Calculated properties

* Hf2ZrS4Se2 (C2/m), neutral Zr_i, supercell of 27 atoms: revTPSS theoretical max. energy gap near EF 0.368 eV, theoretical energy separation between the highest filled and lowest empty states 0.000 eV
* TiSnSe4 (P-3m1), neutral V_Sn, vs. pure elements, 24 atoms/cell: PBE+D3(BJ) formation energy 2.7 eV
* PbGe9 (Cm): PBEsol density of electronic states g(E) within roughly 0.4 eV on either side of the Fermi level 0.105 states/eV per atom
* plumbous oxide (PbO) (P4/nmm), nanosheet, 1 monolayer: rVV10 energy of cleavage 0.4 J/m²
* Ti2TaWN4 (P3m1), B_N (next to 3 Ti and 3 W), sublattice concentration 1/16: WC density of electronic states g(E) within roughly 0.4 eV on either side of the Fermi level 0.436 states/eV per atom
* BN (F-43m), (110) surface, 15.3 Å film: PBEsol ionization energy 6.7 eV
* (10-10)-oriented wurtzite carborundum surface, H-terminated 8.0 Å slab: rSCAN CBM depth below vacuum 1.8 eV
* ZrTi3Mo4Si8 (C2), neutral Zr-on-Ti antisite (site 1 of 2), 32-atom cell: PBE density of electronic states g(E) within roughly 0.4 eV on either side of the Fermi level 0.601 states/eV per atom
* (10-10)-oriented wurtzite indium monophosphide surface (P63mc), film 14.5 angstroms in thickness: PBE ionization energy 5.1 eV; vs observed: InP (phase not stated): ionisation energy 5.69 eV (photothreshold)
* SnGeSe4 (P2/m), nanosheet, 1 monolayer: PBE+D3(BJ) energy of cleavage 0.4 J/m²
* copper monoxide (CuO) (P42/mmc), (101)-oriented surface, film 7.6 angstroms in thickness: PBE+D3(BJ) vacuum work function 4.9 eV; vs observed: CuO (tenorite, C2/c): work function 5.3 eV
* (11-20)-oriented L1₁-ordered PtCu surface, film 8.2 angstroms in thickness: PBE surface energy γ 1.9 J/m²
* K2MgZnF6 (Fm-3m): SevenNet-l3i5 (machine-learned potential) mean atomic volume 14 Å³ per atom
* Hg4Mg5ZnS4Te6 (Pm): PBEsol ΔEf -0.6 eV/atom
* TaSnS2 (P63/mmc): r²SCAN lattice constant a 3.323 angstrom, unit cell dimension c 17.53 angstrom; vs observed: a = 3.307, c = 17.44 Å (neutron powder diffraction)
* (11-20)-oriented B2NP surface (R3m), film 7.3 angstroms in thickness: PBEsol (remark: doubtful: it includes the strain energy of another functional's geometry) surface energy γ 0.7 J/m²
* Hf3ZrN4 (Pm-3m), O_N (next to 6 Hf), sublattice concentration 1/16: MACE-MPA-0 (machine-learned potential) substitutional energy -1.2 eV
* CdHg5SeS5 (Pm): PBE mean nearest-neighbour (NN) distance of sulfur for a coordination number of 4 2.597 angstrom, mean nearest-neighbour (NN) distance of selenium for a coordination number of 4 2.673 angstrom
* (0001)-oriented β-trisilicon tetranitride surface (P63/m), film 7.3 angstroms in thickness: HSE06@PBE theoretical band gap 3.2 eV; vs observed: bulk Si3N4 (c (cubic), Fd-3m): band gap 4.8 eV
* (11-20)-oriented hcp metallic silver surface, film 4.3 angstroms in thickness: PBE (remark: doubtful) density of electronic states g(E) within roughly 0.2 eV on either side of the Fermi level 0.244 states/eV per atom
* AlB2-type scandium diboride: PBEsol mean atomic volume 10 Å³ per atom; vs observed: volume 10.08 Å³/atom (diffraction)
* C15b ZrNi5, Nb_Zr, sublattice concentration 1/4: r²SCAN (remark: doubtful: it includes the strain energy of another functional's geometry) substitutional energy 0.8 eV
* CuCrSnS4 (Imma), Ga substituting for Sn, 1 in 4: PET-OMat-S (machine-learned potential) substitutional energy -0.1 eV
* (100)-oriented Ti2CSi surface (Pmn21), film 4.5 angstroms in thickness: PBE density of electronic states g(E) within roughly 0.2 eV on either side of the Fermi level 0.737 states/eV per atom